r2SCAN meta-GGA gives ScTi(BO₃)₂ (P2/c) (temperature: 300, grain: 20) (remark: without scattering by spins) a LTC in the direction of easiest heat flow at room temperature from the phonon Boltzmann equation at the r2SCAN level of 13.93 W/(m·K), an isotopically pure average lattice thermal conductivity at room temperature (r2SCAN, BTE) of 13.09 W/(m·K), a lattice thermal conductivity along the a axis at room temperature from the Boltzmann transport equation with r2SCAN of 13.36 W/(m·K), a lattice thermal conductivity along the b axis at room temperature (BTE, r2SCAN) of 12.60 W/(m·K) and a phonon thermal conductivity along the c axis at room temperature from r2SCAN Boltzmann transport calculations of 12.50 W/(m·K).
PBEsol, with the gap widened to HSE06's predicts that TlYS₂ (R3̄m) (carriers: both) has an electronic dielectric constant with a scissor shift to the HSE06 band gap of 6.7 and a static relative permittivity εr with the bandgap opened to match HSE06 of 25.3.
r2SCAN meta-GGA gives SnS₂ (tin(IV) sulfide) (Fd3̄m) a net spin moment of 0.00 μ_B/atom.
When PbTe (Fm-3m) is measured, the volume is 33.61 Å³/atom (298 K, diffraction). r2SCAN+rVV10 predicts that rock-salt PbTe (Fm-3m) has a V/N of 34.2 Å³ per atom.